Formula  Space group  System  expt.  Theory  Remark  Net magnetic moment [μB/atom]
ilmenite-type manganese metagermanate  R-3  under biaxial strain of -0.5% in the (0001) plane  -  PBEsol+U  -  0.00
SrFeSb2O6  R3  -  -  DFT-PBEsol  -  0.40
Ta2CrTe6  C2/m  -  -  DFT-PBEsol  -  0.31
PdFeCoNi  Pmmm  P = 3 GPa  PdFeCoNi (alloy, Fm-3m) at ambient pressure: saturation moment per atom = 1.453 μB (50 K, isothermal magnetization)  DFT-PBEsol  doubtful: the run may have ended in a false, metastable or unconverged electronic or spin state  0.43
NpAsTe  P4/nmm  +3% uniaxial strain along [001], other dimensions held  -  r2SCAN+SOC  -  1.15
Cd2Mn2SeTe3  P3m1  on the lattice of Cd2Zn2SeTe3  -  DFT-PBEsol  -  1.24
Ca2VCrF10  P-1  P = 6 GPa  -  DFT (r2SCAN)  -  0.36
TiVAs  P-62m  -  -  MS-B86bl  -  0.42
Cs2NpCl6  Fm-3m  -  -  PBEsol+U  -  0.33
Co6Cu  C2/m  -  -  DFT-PBEsol  -  1.39
MnPdPtO6  P-31c  AFM stacking of FM (0001) layers  -  hybrid DFT (HSE06)  -  0.00
perovskite SrVO3  -  -  -  r2SCAN+SOC  -  0.20
MgCoCuZn  Pmmm  in the MgRhCuZn lattice  -  AM05  -  0.00
Ti4TaCrB4  P3m1  -  -  GAM  -  0.19
Mg2Fe3Ga  R-3m  -  -  BLYP  -  1.00
Fe11Si5  Pm-3m  -  -  PBEsol+SOC  -  0.77
Sr2CoO3H  Immm  -  -  rMS-RPBEl  -  0.06
FeCu3C6N6  P-31m  -  -  DFT-PBEsol  -  0.06
CrMn3Te8  R-3m  -  -  r2SCAN+rVV10  -  0.98
GaVSe4  P-1  -  -  DFT-PBEsol  -  0.00
Fe5Pt4Co  P4/mmm  -  -  DFT (LDA)  -  1.71
Dy2BiO2  I4/mmm  -  -  WC  -  1.96
Heusler Co2FeSi  -  +5.4% shear, axes [001] and [110]  unstrained Co2FeSi (full Heusler L21, Fm-3m): saturation moment per atom = 1.488 μB  PBEsol+SOC  -  1.29
C15 HfCo2  -  -  -  DFT (r2SCAN)  -  0.68
YMnFeGe2  I-4m2  under biaxial strain of -0.75% in the (001) plane  -  DFT (r2SCAN)  -  1.18
Mg2IrO4  P2/m  -  -  DFT (r2SCAN)  -  0.14
ZrTaNbMoS8  Pmm2  -  -  rVV10  -  0.08
Sc5CoGa4  P4/mmm  -  -  vdW-DF2  -  0.06
chromium(II) oxide (CrO)  P42/mmc  (001) plane strained biaxially by -2.4%, remaining dimensions unchanged  -  hybrid DFT (HSE06)  -  0.00
TiCo4Al3  I4/mmm  P = 12 GPa  -  DFT-PBEsol  -  0.05
Gd3Si2  P4/mbm  -  -  hybrid DFT (HSE06)  -  4.73
C14H12CoN2O10  P-1  P = 2 GPa  -  LC-ωPBE  -  0.08